First-principles data

compound	symmetry	case	lab value	theory	result
orthorhombic Pb₃SnTi₂O₉ (lead tin titanium oxide)	Cmmm	-	-	MACE-MPA-0 (machine-learned potential)	softest optical mode frequency at q = 0 (negative if unstable) -168.3 cm-1
tetragonal ZrO₂ (zirconium oxide)	I4₁/amd	on the lattice of TiO2	-	SevenNet-0 (machine-learned potential)	softest optical mode frequency at q = 0 (negative if unstable) -199.7 cm-1
Mg4SiGe	P4/mmm	-	-	DFT (PBE)	softest optical mode frequency at q = 0 (negative if unstable) 135.4 cm-1
trigonal ordered Ga₀.₅Al₀.₅N	P3m1	-1% biaxial strain in the (0001) plane	Ga0.5Al0.5N (alloy, P63mc): electronic permittivity = 4.4 (film, in the basal plane, infrared ellipsometry)	DFT (PBEsol)	softest optical mode frequency at q = 0 (negative if unstable) 178.7 cm-1; ⟨ε∞⟩ 5.089; polarization-averaged long-wavelength refractive index 2.256; Δn (ne − no) 0.051
trigonal PdZr₃Ni₂Si₃ (palladium zirconium nickel silicide)	P3m1	-	-	SevenNet-0 (machine-learned potential)	softest optical mode frequency at q = 0 (negative if unstable) 62.12 cm-1
L10 NiCu	P4/mmm	-	-	WC	softest optical mode frequency at q = 0 (negative if unstable) 213.2 cm-1
trigonal Ge2 Si3 Sn1	P3m1	+2.4% biaxial strain in the (0001) plane	-	DFT (PBEsol)	softest optical mode frequency at q = 0 (negative if unstable) 53.30 cm-1
cubic K₂CuBiBr₆ (potassium copper bismuth bromide)	Fm-3m	at 1 GPa	-	PET-MAD-S 1.6 (machine-learned potential)	softest optical mode frequency at q = 0 (negative if unstable) -43.76 cm-1
β-Pd3Mg	Pm-3m	-	-	PET-OMAD-S (machine-learned potential)	softest optical mode frequency at q = 0 (negative if unstable) 141.2 cm-1
rhombohedral S1 Te1 W1	R3m	+1% biaxial strain in the (0001) plane, other dimensions held	-	optB88-vdW	softest optical mode frequency at q = 0 (negative if unstable) 146.9 cm-1
trigonal ordered Ga₀.₅Al₀.₅P	P3m1	+1.5% uniaxial strain along [0001]	-	DFT-LDA	softest optical mode frequency at q = 0 (negative if unstable) 90.20 cm-1; ⟨ε∞⟩ 9.487
wurtzite BN	-	-2.25% biaxial strain in the (0001) plane	-	DFT (PBE)	softest optical mode frequency at q = 0 (negative if unstable) 475.7 cm-1